{"compound": "zinc blende PdH", "method": "r2SCAN with the coupling to phonons", "Sommerfeld constant γ from r2SCAN [mJ/(mol K²)]": 1.41}
{"compound": "NaNb3Au2", "space_group": "P4/mmm, No. 123", "method": "DFT (PBEsol)", "resistivity of a square wire of width 8 nm at 300 K [μΩ-cm]": 37.6}
{"compound": "BaRh4Sn6", "space_group": "P-6m2, No. 187", "method": "r2SCAN meta-GGA", "solar absorptivity of a planar surface [%]": 42, "−Re(ε)/Im(ε) at a wavelength of 633 nm": 0.03, "R(633 nm) [%]": 50, "luminous transmittance in daylight (10 nm film) [%]": 31, "reflectivity difference ΔR between polarisations at λ = 633 nm [points]": 5, "mean imaginary relative permittivity ε″ due to interband transitions in the 800–2500 nm range": 45.3}
{"compound": "MgIn2SnP4", "space_group": "I-4, No. 82", "method": "r2SCAN+rVV10", "atomic volume [A^3/atom]": 25.1}
{"compound": "double perovskite Cs2CuSbCl6", "method": "r2SCAN+rVV10", "CBM effective mass [m_0]": 0.38}
{"compound": "Li2HgGeSe4", "space_group": "I-42m, No. 121", "experimental value": "Li2HgGeSe4 (orthorhombic, Pmn21): band gap 2.27 eV, density 5.119 g/cm³ (calculated from X-ray cell)", "method": "HSE06 hybrid DFT", "computed smallest direct gap [eV]": 1.91, "D_calc [g/cm³]": 5.08, "energy relative to competing phases [meV per atom]": -2}
{"compound": "CoNiCuAl3", "space_group": "P2/m, No. 10", "method": "DFT (PBE)", "atomic volume [A^3/atom]": 14.4}
{"compound": "Lu2SnI2", "space_group": "P-3m1, No. 164", "method": "r2SCAN+rVV10, for the best-conducting or the mean polarisation", "interband onset energy (interband ε₂ = 1, best-conducting or average polarisation) [eV]": 0.63}
{"compound": "AuICl4", "space_group": "C2/m, No. 12", "method": "rev-vdW-DF2", "atomic volume [A^3/atom]": 30.4}
{"compound": "DyOBr", "space_group": "P4/nmm, No. 129", "method": "r2SCAN, of the electrons alone, at long wavelengths", "refractive index anisotropy (Δn)": 0.152, "refraction index": 1.981}
{"compound": "Ca6SiN2Se", "space_group": "Cmmm, No. 65", "method": "DD-r2SCANH with spin-orbit coupling", "offset of the lowest direct gap above the band gap computed with DD-r²SCANH [eV]": 0.00}
{"compound": "KNa2Ag2Cl5", "space_group": "I4/mmm", "method": "DFT (PBEsol)", "magnetic moment [μB per atom]": 0.00}
{"compound": "AgAu2Br3", "space_group": "Cmme", "method": "vdW-DF-cx", "magnetic moment [μB per atom]": 0.00}
{"compound": "CaIrSi3", "space_group": "I4mm, No. 107", "method": "PET-OMat, Reuss's bound at 300 K (on a structure that the potential relaxed and DFT didn't)", "Reuss bulk modulus at 300 K from a machine-learning interatomic potential [GPa]": 109}
{"compound": "KHg2Tl2", "space_group": "I4/mmm, No. 139", "method": "r2SCAN meta-GGA", "atomic volume [A^3/atom]": 32.3}
{"compound": "NaLi2(NO3)3", "space_group": "C2/c, No. 15", "method": "r2SCAN meta-GGA", "atomic volume [A^3/atom]": 10.4}
{"compound": "RbGeI3", "space_group": "R-3c, No. 167", "system": "temperature: 300", "experimental value": "RbGeI3 (Pm-3m): volume 43.07 Å³/atom (diffraction)", "method": "PET-OMAD, anharmonic (SCPH), at 300 K (on a structure that the potential relaxed and DFT didn't)", "volume at 300 K from SCPH with a machine-learned potential [A^3/atom]": 40.46}
{"compound": "BaPt4Sb12", "space_group": "Im-3", "method": "r2SCAN meta-GGA", "formation enthalpy [eV per atom]": -0.41}
{"compound": "Ba2AsCl", "space_group": "P63/mmc, No. 194", "method": "r2SCAN+rVV10", "formation enthalpy [eV per atom]": -1.94}
{"compound": "Zn8Al", "space_group": "R-3m", "method": "r2SCAN meta-GGA", "magnetic moment [μB per atom]": 0.00}
{"compound": "SmO2H", "space_group": "R-3m, No. 166", "method": "r2SCAN meta-GGA", "atomic volume [A^3/atom]": 13.2}
{"compound": "Cd2SbBF4", "space_group": "P212121, No. 19", "method": "HSE06 hybrid DFT", "computed smallest direct gap [eV]": 2.75}
{"compound": "ZrTe", "space_group": "P-6m2, No. 187", "method": "r2SCAN meta-GGA", "D_calc [g/cm³]": 7.49, "energy relative to competing phases [meV per atom]": -38, "energy of cohesion [eV per atom]": 5.02, "DOS at EF [per eV per atom]": 0.12}
{"compound": "C54-TiSi2", "experimental value": "plasma energy 4.2 eV (optical)", "method": "r2SCAN meta-GGA", "lowest principal value of ρe-ph at 300 K from the r2SCAN functional [μΩ-cm]": 10.35, "resistivity anisotropy ρ_max/ρ_min (r2SCAN)": 1.13, "phonon-limited resistivity at 77 K from the Ziman formula (r2SCAN) [μΩ-cm]": 0.73, "r2SCAN phonon-limited TCR at 300 K [% per K]": 0.424, "Drude momentum relaxation time at T = 300 K calculated with r²SCAN [fs]": 15.5, "r2SCAN plasma frequency [eV]": 5.32}
{"compound": "In3AsSe3", "space_group": "Pmm2, No. 25", "method": "DD-r2SCANH with spin-orbit coupling", "computed bandgap [eV]": 1.20}
{"compound": "PdHg4", "space_group": "Im-3m", "method": "r2SCAN meta-GGA", "electrical resistivity at 300 K [μΩ-cm]": 25.9}
{"compound": "InB5O8(OH)2", "space_group": "C2, No. 5", "method": "r2SCAN meta-GGA", "piezoelectric d coefficient for hydrostatic loading [pC/N]": 3.4, "lowest eigenvalue of the piezoelectric strain tensor d_3jk (field along polar axis 3) [pC/N]": -0.8, "max. piezoelectric shear coefficient d_shear [pC/N]": 2.9, "maximum thickness-shear electromechanical coupling coefficient k² [%]": 1.0}
{"compound": "SrCaTi2O6", "space_group": "R3, No. 146", "method": "HSE06 hybrid DFT", "computed smallest direct gap [eV]": 4.16}
{"compound": "ZrBe2Ge2", "space_group": "P-3m1, No. 164", "method": "r2SCAN meta-GGA", "magnetic moment [μB per atom]": 0.00}
{"compound": "RbTl2F3", "space_group": "I4/mmm, No. 139", "method": "r2SCAN+rVV10", "energy relative to competing phases [meV per atom]": 41}
{"compound": "MgCd3F6", "space_group": "R32, No. 155", "method": "HSE06 hybrid DFT", "computed smallest direct gap [eV]": 4.17}
{"compound": "Y2(CO3)3", "space_group": "C2, No. 5", "method": "r2SCAN meta-GGA", "formation enthalpy [eV per atom]": -2.33}